{"compound": "LaSc5Al4", "space_group": "P4/mmm, tetragonal", "method": "r2SCAN meta-GGA", "atomic volume [Å3/atom]": 21.5}
{"compound": "BaZn4", "space_group": "I4/mmm, tetragonal", "method": "r2SCAN meta-GGA", "atomic volume [Å3/atom]": 22.0}
{"compound": "Li3ScP2", "space_group": "P-3m1, trigonal", "method": "r2SCAN meta-GGA", "atomic volume [Å3/atom]": 14.6}
{"compound": "HgIn2NpCl6", "space_group": "R3, rhombohedral", "method": "r2SCAN+U", "atomic volume [Å3/atom]": 37.0}
{"compound": "Ni3Sb5Te", "space_group": "P2/m, monoclinic", "method": "r2SCAN meta-GGA", "atomic volume [Å3/atom]": 21.4}
{"compound": "TlGaCl4", "space_group": "P2_1/m, monoclinic", "method": "r2SCAN+rVV10", "atomic volume [Å3/atom]": 30.5}
{"compound": "Fr2LiYbCl6", "space_group": "Fm-3m", "method": "r2SCAN+rVV10", "atomic volume [Å3/atom]": 28.2}
{"compound": "TaTe2", "space_group": "P6_3/mmc, hexagonal", "method": "r2SCAN+rVV10", "atomic volume [Å3/atom]": 27.2, "measured": "TaTe2 (C2/m): volume = 26.32 Å³/atom (diffraction)"}
{"compound": "PmYU2P4", "space_group": "P2/m", "method": "r2SCAN meta-GGA", "atomic volume [Å3/atom]": 23.4}
{"compound": "RuRh3Pt12", "space_group": "P4/mmm, tetragonal", "method": "r2SCAN meta-GGA", "atomic volume [Å3/atom]": 14.9}
{"compound": "Ti3NbN", "space_group": "Pm-3m, cubic", "method": "r2SCAN meta-GGA", "atomic volume [Å3/atom]": 14.5}
{"compound": "C5H4AgN5O4", "space_group": "P21/c", "method": "r2SCAN+rVV10", "atomic volume [Å3/atom]": 10.5}